Computed values

Crystal	Symmetry	System	Method	Remark	Result	expt.
C₄H₁₀NO₅Re	Pca2₁	at a pressure of 2 GPa	MACE-MPA-0+D3(BJ) (machine-learned potential)	-	atomic volume 9.1 Å^3/atom	C4H10NO5Re (Pca21) at ambient pressure: volume = 9.40 Å³/atom (100 K, diffraction)
cubic SrNbO₃	-	ε_biax = +0.8% in the (111) plane	CHGNet 0.3.0 (machine-learned potential)	-	atomic volume 13.7 Å^3/atom	unstrained SrNbO3 (Pnma): volume = 13.07 Å³/atom (diffraction)
Sn₂ZrSe₄Te₂	P3̄m1	-	vdW-DF2	-	density of electronic states g(E) within roughly 0.2 eV on either side of the Fermi level 0.386 states/eV per atom	-
Pd6HfGe4	P-6m2	on the lattice of Ni6HfGe4	r2SCAN	-	B_0 414 GPa	-
C₈H₁₈N₂Te₄	C2/m	ε_biax = +1.5% in the (100) plane	HSE12	-	computed VBM–CBM gap 1.53 eV	-
Mo₂Mn	I4/mmm	with the lattice vectors of Nb₂Mn	HSE06	-	net spin moment 0.99 μB per atom	-
Ca₄N₂HBr	R3̄m	-	PBEsol	-	lowest zone-center optical phonon frequency (negative if imaginary) 67.83 cm^-1	-
LuCoGaO₄	Cm	at a pressure of 6 GPa	PBEsol+DMFT	-	computed VBM–CBM gap 2.42 eV	-
Cr₄Mo	R3̄m	-	r2SCAN	-	ρ_calc 8.236 g cm⁻³; average nearest-neighbor distance 2.489 Å; unit-cell parameter a 4.109 Å; cell parameter along the c axis 12.57 Å; average of the 14 shortest interatomic distances from the Cr site 2.682 Å	-
GeSe	P6₃/mmc	-	rev-vdW-DF2	-	E_form -0.17 eV per atom	GeSe (Pnma): formation enthalpy = -50.3 kJ/mol (298.15 K)
La₂PAs	R3̄m	-	PBEsol	-	computed VBM–CBM gap 0.00 eV	-
KCoF3	P4/mmm	-0.75% uniaxial strain along [001]	HSE06	doubtful: the run may have ended in a false, metastable or unconverged electronic or spin state	maximum local spin moment 2.769 μ_B	unstrained KCoF3 (P4/mmm): ordered moment = 3.33 μB (powder, for Co, neutron diffraction)